Calculated properties

According to r2SCAN, Nb$_{3}$B$_{4}$ (Immm, no. 71) has an atomic volume of 10.4 Å3/atom. When Nb3B4 (Immm) is measured, the volume is 10.97 Å³/atom (diffraction).

At the PBEsol level, PbGe$_{2}$Se$_{2}$Te (P3m1, no. 156) shows an atomic volume of 25.3 Å3/atom.

According to PBEsol, HfTaNbN3 (P3m1) has an atomic volume of 10.8 Å3/atom.

According to PBEsol, Hf$_{2}$CS MAX phase (P6$_{3}$/mmc, no. 194) (-1% biaxial strain in the (0001) plane) has an atomic volume of 14.3 Å3/atom.

According to r2SCAN, Sn$_{6}$PdSe$_{2}$ (P$\bar{6}$2m, no. 189) has an atomic volume of 25.6 Å3/atom.

According to SevenNet-l3i5 (machine-learned potential), GeSi$_{8}$C (R3m, no. 160) (-1.5% uniaxial strain along [11-20]) has an atomic volume of 18.6 Å3/atom.

At the PBEsol level, Ag$_{5}$Cu$_{3}$ (P2/m, no. 10) (+1.6% biaxial strain in the (001) plane) shows an atomic volume of 14.9 Å3/atom.

At the r2SCAN level, HfMn$_{2}$As$_{2}$ (I4/mmm, no. 139) shows an atomic volume of 14.8 Å3/atom.

According to PBEsol, La$_{3}$NbO$_{7}$ (Cmcm, no. 63) (+2.4% uniaxial strain along [010]) has an atomic volume of 14.8 Å3/atom. In experiments on unstrained La3NbO7 (Cmcm), the volume is 15.01 Å³/atom (diffraction).

At the PBEsol level, Mg$_{2}$Sc$_{2}$Li (I4/mmm, no. 139) shows an atomic volume of 21.7 Å3/atom.

At the PBEsol level, AgAuSrO$_{2}$ (C2/c, no. 15) shows an atomic volume of 17.3 Å3/atom.

At the r2SCAN+D3(BJ) level, C$_{10}$H$_{12}$Cl$_{2}$CuN$_{4}$O$_{2}$ (P$\bar{1}$, no. 2) shows an atomic volume of 10.0 Å3/atom. When it is measured, the volume is 10.40 Å³/atom (123 K, diffraction).

At the PBEsol level, Si$_{3}$C$_{4}$ (C2/m, no. 12) shows an atomic volume of 10.0 Å3/atom.

According to PET-OMat-S (machine-learned potential), Hf3IrAg2Al3 (P-62m) (at 12 GPa) has an atomic volume of 16.7 Å3/atom.

According to r2SCAN, CsO$_{2}$I (C2/c, no. 15) has an atomic volume of 24.5 Å3/atom.

At the MEAM (force field) level, MnFe$_{2}$Ni$_{8}$ (C2/m, no. 12) (+2.4% uniaxial strain along [100]) shows an atomic volume of 11.4 Å3/atom.

According to vdW-DF3-opt1, ZrFeRhGa (F$\bar{4}$3m, no. 216) has an atomic volume of 14.4 Å3/atom.

According to PET-OMAD-S (machine-learned potential), AgAuZnSiS$_{4}$ (I$\bar{4}$, no. 82) (-1% biaxial strain in the (001) plane) has an atomic volume of 19.9 Å3/atom.

At the PET-OMAD-S (machine-learned potential) level, V$_{2}$GaC (P6$_{3}$/mmc, no. 194) shows an atomic volume of 11.6 Å3/atom.

At the PBEsol level, V$_{3}$RhPt$_{4}$ (Amm2, no. 38) (at 12 GPa) shows an atomic volume of 13.4 Å3/atom.

At the PBEsol level, ZrTa$_{3}$Pt$_{2}$Ge$_{4}$ (Cm, no. 8) (-1% uniaxial strain along [001]) shows an atomic volume of 16.5 Å3/atom.

According to HSE06, orthorhombic ZnSiN$_{2}$ has an atomic volume of 10.3 Å3/atom.

At the PET-OMat-S+D3(BJ) (machine-learned potential) level, Sr$_{3}$CaS$_{4}$ (P4/mmm, no. 123) shows an atomic volume of 25.8 Å3/atom.

According to r2SCAN, Ag3BiSe4 (I-42m) has an atomic volume of 28.3 Å3/atom.